At the PBEsol level, Ge_In in InPd2Ce2 in P4/mbm, no. 127 (1 in 6) shows an a-axis lattice constant of 7.630 angstrom, a lattice parameter c of 3.774 angstrom, a mean distance between the dopant and its 14 nearest neighbours of 3.306 angstrom and an atomic volume change ΔΩ/Ω0 of -1.006 %.
According to r2SCAN, CaN6 in Fddd has an a-axis lattice constant of 5.923 angstrom, a b-axis length of 11.06 angstrom, a lattice parameter c of 11.26 angstrom, a ρ of 2.235 g/cm³, an average nearest-neighbor distance ⟨dNN⟩ of 1.369 angstrom and a mean separation ⟨d⟩ between calcium and its 8 closest neighbors of 2.565 angstrom. In experiments on CaN6 (Fddd), a = 5.954, b = 11.036, c = 11.331 Å (single crystal, single-crystal X-ray diffraction, on the paper's own axes) and the density is 2.2 g/cm³.
At the r2SCAN level, Pt15Fe16Sb in I4/mmm, no. 139 shows an a-axis lattice constant of 7.689 angstrom and a lattice parameter c of 15.21 angstrom.
At the r2SCAN level, Pb5Se2Te3 in Immm, no. 71 shows an a-axis lattice constant of 4.509 angstrom, a b-axis length of 6.424 angstrom and a lattice parameter c of 22.59 angstrom.
At the PBEsol level, N_S (site 2 of 3) in Cd6Pb2S3Se5 in Cm, no. 8 (1 in 6) shows an a-axis lattice constant of 28.73 angstrom, a b-axis length of 4.255 angstrom, a lattice parameter c of 7.474 angstrom, a mean distance between the dopant and its 4 nearest neighbours of 2.171 angstrom and an atomic volume change ΔΩ/Ω0 of -3.970 %.
At the r2SCAN level, Sb_Si (site 2 of 7) in 21R-silicon carbide (14.3% Sb) shows an a-axis lattice constant of 3.122 angstrom, a lattice parameter c of 55.22 angstrom, a mean distance between the dopant and its 4 nearest neighbours of 2.167 angstrom and an atomic volume change ΔΩ/Ω0 of 7.439 %.
At the r2SCAN level, Pt_Ti (site 2 of 2) in NiTi3S6 in R-3, no. 148 (16.7% Pt) shows an a-axis lattice constant of 5.905 angstrom, a lattice parameter c of 16.99 angstrom, a mean distance between the dopant and its 6 nearest neighbours of 2.451 angstrom and an atomic volume change ΔΩ/Ω0 of 1.278 %.
According to r2SCAN, Sc substituting for Sr (13-fold site) in Ba5Sr5Mg2 in C2/m (1 in 15) has an a-axis lattice constant of 18.38 angstrom, a b-axis length of 6.229 angstrom, a lattice parameter c of 12.46 angstrom, a mean distance between the dopant and its 13 nearest neighbours of 4.082 angstrom and an atomic volume change ΔΩ/Ω0 of -2.604 %.
At the r2SCAN level, Ga_B (4-fold site) in VB3 in C2/m, no. 12 (1 in 18) shows an a-axis lattice constant of 7.753 angstrom, a b-axis length of 2.980 angstrom, a lattice parameter c of 5.964 angstrom and an atomic volume change ΔΩ/Ω0 of 5.229 %.
According to r2SCAN, Pb_Ag (8-fold site) in Ag4Rb2S3 in C2/m, no. 12 (12.5% Pb) has an a-axis lattice constant of 18.36 angstrom, a b-axis length of 4.254 angstrom, a lattice parameter c of 12.45 angstrom, a mean distance between the dopant and its 8 nearest neighbours of 3.038 angstrom and an atomic volume change ΔΩ/Ω0 of 4.814 %.
At the r2SCAN level, ZrMn2Ge2 in I4/mmm, no. 139 shows an a-axis lattice constant of 3.777 angstrom, a lattice parameter c of 10.96 angstrom, a ρ of 7.359 g/cm³, an average nearest-neighbor distance ⟨dNN⟩ of 2.529 angstrom and a minimum interatomic distance of 2.427 angstrom.
At the r2SCAN level, CV2 in Pbcn shows an a-axis lattice constant of 4.511 angstrom, a b-axis length of 5.736 angstrom, a lattice parameter c of 5.004 angstrom, a ρ of 5.843 g/cm³, an average nearest-neighbor distance ⟨dNN⟩ of 2.001 angstrom and a minimum interatomic distance of 2.001 angstrom. In experiments on it, a = 4.567, b = 5.744, c = 5.026 Å (diffraction, on the paper's own axes). In experiments on CV2 (phase not stated), the density is 5.665 g/cm³ (X-ray).
According to PBEsol, NaAlPo2 in I4/mcm has an a-axis lattice constant of 8.334 angstrom, a lattice parameter c of 6.951 angstrom, a ρ of 6.438 g/cm³, an average nearest-neighbor distance ⟨dNN⟩ of 2.932 angstrom and a minimum interatomic distance of 2.750 angstrom.
According to r2SCAN, Pb substituting for Pt in A15 V3Pt in Pm-3n (1 in 8) has an a-axis lattice constant of 4.810 angstrom, a mean distance between the dopant and its 12 nearest neighbours of 2.762 angstrom and an atomic volume change ΔΩ/Ω0 of 1.660 %.
At the r2SCAN level, K_Sr in strontium tungstate in C2/c, no. 15 (1 in 4) shows an a-axis lattice constant of 7.728 angstrom, a b-axis length of 11.96 angstrom, a lattice parameter c of 5.449 angstrom, a mean distance between the dopant and its 8 nearest neighbours of 2.702 angstrom and an atomic volume change ΔΩ/Ω0 of 1.955 %.
At the PBEsol level, Pt substituting for Ni (site 4 of 5) in Ru2Co3Ni5 in P3m1 (6.67% Pt) shows an a-axis lattice constant of 2.546 angstrom, a lattice parameter c of 20.18 angstrom, a mean distance between the dopant and its 12 nearest neighbours of 2.568 angstrom and an atomic volume change ΔΩ/Ω0 of 1.387 %.
At the r2SCAN level, AlNiW in Cmmm, no. 65 shows an a-axis lattice constant of 4.053 angstrom, a b-axis length of 9.840 angstrom, a lattice parameter c of 4.060 angstrom, a ρ of 11.06 g/cm³, an average nearest-neighbor distance ⟨dNN⟩ of 2.530 angstrom and a minimum interatomic distance of 2.491 angstrom.
According to r2SCAN, S_Cl in Cu2Te2O5Cl2 in P-4, no. 81 (25% S) (remark: not the ground state) has an a-axis lattice constant of 7.736 angstrom, a lattice parameter c of 6.211 angstrom, a mean separation between the doped site and its nearest neighbour (NN) of 2.154 angstrom and an atomic volume change ΔΩ/Ω0 of -0.760 %.
According to HSE06, stishovite (silica) in P4_2/mnm, no. 136 has an a-axis lattice constant of 4.180 angstrom and a lattice parameter c of 2.662 angstrom. Measurements on it find a = 4.18, c = 2.65 Å (stishovite, 298 K).
At the r2SCAN level, Sb substituting for Ti in TiAl2 in I41/amd (1 in 8) shows an a-axis lattice constant of 3.978 angstrom, a lattice parameter c of 24.58 angstrom, a mean distance between the dopant and its 12 nearest neighbours of 2.904 angstrom and an atomic volume change ΔΩ/Ω0 of 3.190 %.
According to r2SCAN, ScHf2Rh4Zn in R-3m has an a-axis lattice constant of 4.485 angstrom, a lattice parameter c of 22.06 angstrom, a ρ of 11.39 g/cm³, an average nearest-neighbor distance ⟨dNN⟩ of 2.711 angstrom and a minimum interatomic distance of 2.679 angstrom.
At the PBEsol level, Ga_Fe (site 1 of 3) in PdPtFe2 in P2/m, no. 10 (1 in 16) shows an a-axis lattice constant of 5.385 angstrom, a b-axis length of 2.692 angstrom, a lattice parameter c of 7.859 angstrom, a mean distance between the dopant and its 12 nearest neighbours of 2.691 angstrom and an atomic volume change ΔΩ/Ω0 of 0.519 %.
According to HSE06, tetragonal zircon BiVO4 in I41/amd has an a-axis lattice constant of 7.309 angstrom, a lattice parameter c of 6.419 angstrom, a ρ of 6.275 g/cm³, an average nearest-neighbor distance ⟨dNN⟩ of 1.820 angstrom and a mean separation ⟨d⟩ between bismuth and its 8 closest neighbors of 2.448 angstrom. Measurements on it find a = 7.3, c = 6.457 Å (zircon) and a density of 6.25 g/cm³ (dreyerite, X-ray).
According to PBEsol, iron-site vanadium in L12 GaFe3 in Pm-3m, no. 221 (1 in 24) (remark: doubtful) has an a-axis lattice constant of 3.599 angstrom, a mean distance between the dopant and its 12 nearest neighbours of 2.559 angstrom and an atomic volume change ΔΩ/Ω0 of 0.045 %.